Formula  Symmetry  Case  experiment  Functional  Remark  Result
Pd4Sn3Si  R3  -  -  PBEsol  -  calculated bandgap energy 0.0 eV
CuGaO2  R3m  -  -  SevenNet-0 (machine-learned potential)  doubtful: it includes the strain energy of another functional's geometry  E_f -1.1 eV atom⁻¹
InGa3Te2Se2  P3m1  -  -  vdW-DF-cx  -  polycrystalline shear modulus in the Voigt-Reuss-Hill approximation 14.43 GPa; isotropic Young's modulus in the Voigt–Reuss–Hill (VRH) scheme 36.63 GPa; elastic constant C11 73.73 GPa; elastic constant C12 22.90 GPa; elastic constant C13 10.10 GPa
AlB2-type YSi2  -  +3% biaxial strain in (0001), no Poisson relaxation  -  PBEsol  -  avg. NN distance rNN 2.648 Å; min. Y–1NN distance 3.104 Å; longest Y–X distance (X = first-shell neighbor) 3.104 Å
Ta2NiS5  Cmcm  biaxially strained by -0.5% in the (010) plane  unstrained Ta2NiS5 (orthorhombic layered Cmcm): band gap = 0.27 eV (single crystal, infrared spectroscopy)  PBE+D3(BJ)  -  calculated bandgap energy 0.0 eV
Rb2Se  P63/mmc  at 0.5 GPa  -  PBE  -  effective mass of electrons 0.24 m0
GaBP2  P3m1  biaxially strained by -1.6% in the (0001) plane  -  PBE+D3(BJ)  -  atomic volume 15 Å3/atom
In2AlP3  P3m1  biaxially strained by -1% in the (11-20) plane  -  PBE  -  lowest zone-center optical phonon frequency (negative if imaginary) 48.60 1/cm
In2GaYN4  P3m1  -  -  PBE0@PBE  -  calculated bandgap energy 1.9 eV
HfTi3N4  Cmmm  biaxially strained by +2% in the (100) plane  -  r2SCAN  -  atomic volume 10 Å3/atom
Mo10Ge3Si3  Fmm2  -3.6% uniaxial strain along [100]  -  PET-OMat-S (machine-learned potential)  -  atomic volume 15 Å3/atom
PrNi2Sb2  I4/mmm  -  -  PBE  not the ground state  atomic volume 21 Å3/atom
Zn4Se3Te  P3m1  -  -  HSE06@PBE  -  calculated bandgap energy 1.4 eV
SnReS3Se  P3m1  -  -  PBE  -  total magnetic moment per atom 0.2 Bohr magnetons per atom
CsO3Br  R3m  -  -  GW (G0W0@PBE)  -  calculated minimum direct band gap 6.427 eV
BaCa7Zn4S12  Pm  -  -  PBE  -  direction-averaged hole mass mh (harmonic mean) 0.732 m0